HfIn2O5 (Cmcm, No. 63), (001) surface, d_slab = 16.1 Å by HISS+SOC -> electron affinity 2.93 eV
ordered Mg0.5Zn0.5O, film with its surfaces parallel to the (001) planes, thickness ≈ 12 Å, indexed as {110} in the underlying cubic cell, Cd substituted for the outermost Zn by r2SCAN+D3(BJ) -> electron affinity 3.65 eV
Lu2MgO6Ti (P2_1/c, No. 14), (010) surface, d_slab = 11.1 Å by HSE03 -> electron affinity 2.35 eV
alpha-cristobalite germanium oxide, (101) surface, d_slab = 4.1 Å by DFT (LDA) -> electron affinity 4.69 eV
CdKSnTe4Tl (I222, No. 23), (010) surface, d_slab = 4.2 Å by DFT-r2SCAN -> electron affinity 4.35 eV
CaSnZn (F-43m, No. 216), (110) surface, d_slab = 7.0 Å by DFT-HSE06 -> electron affinity 3.56 eV
ordered LaPtSb0.5P0.5 (P3m1, No. 156), (11-20) surface, d_slab = 4.4 Å by DFT-r2SCAN -> electron affinity 2.89 eV
ZnTe (Pmmn), (010) surface, 19.8 Å film by DFT-r2SCAN -> electron affinity 3.41 eV [expt.: ZnTe (F-43m): electron affinity 3.53 eV]
Sn3Se2S4 (P-1), sheet, 1 layer by r2SCAN+D3(BJ) -> electron affinity 5.14 eV
O6ScTaZr (P4_2nm, No. 102), (100) surface, d_slab = 9.6 Å by DFT (LDA) -> electron affinity 4.45 eV
Ag2GeS3 (P2_1/c, No. 14), (010) surface, d_slab = 9.7 Å by DFT-PBEsol -> electron affinity 4.36 eV
Sr5CaO6 (C2/m), (010) surface, 5.4 Å film by vdW-DF3-opt2 -> electron affinity 2.26 eV